{"compound": "TaNbC2", "space_group": "No. 166", "method": "r²SCAN", "energy of formation [eV per atom]": -0.66}
{"compound": "Sr2PtH6", "space_group": "No. 64", "method": "r²SCAN", "energy to give off H2 [eV per molecule]": 1.09, "mass that the first step gives off as H2 [%]": 0.89}
{"compound": "orthorhombic MnFeP", "method": "r²SCAN", "net moment [μB per atom]": 1.33}
{"compound": "WC-type ZrSe", "space_group": "P-6m2", "method": "r²SCAN+rVV10", "net moment [μB per atom]": 0.00}
{"compound": "CsY2CuS4", "space_group": "No. 63", "method": "r²SCAN", "bulk modulus [GPa]": 58}
{"compound": "Ag2I3Cl (-121) surface", "space_group": "No. 2", "method": "r²SCAN+rVV10", "surface energy [J/m²]": 0.21}
{"compound": "PaPd2Sn", "space_group": "No. 225", "method": "r²SCAN", "remark": "with spin-orbit coupling", "energy above competing phases [meV/atom]": 42}
{"compound": "Ca3BiP", "space_group": "No. 221", "method": "r²SCAN+rVV10", "energy of formation [eV per atom]": -1.14}
{"compound": "NdTiGe", "space_group": "No. 129", "method": "GGA-PBEsol", "volume [Å³ per atom]": 21.6, "experiment": "volume = 22.06 Å³/atom (diffraction)"}
{"compound": "Nb4FeP (100) surface", "space_group": "No. 97", "method": "r²SCAN", "surface energy [J/m²]": 2.59}
{"compound": "orthorhombic beryllium silicon nitride", "method": "the RPA on the volume (on r²SCAN's orbitals)", "volume by the RPA [Å³ per atom]": 8.36, "experiment": "volume = 8.36 Å³/atom (diffraction)"}
{"compound": "Cu2CdGeTe2S2 (001) surface", "space_group": "No. 5", "method": "r²SCAN", "surface energy [J/m²]": 0.40}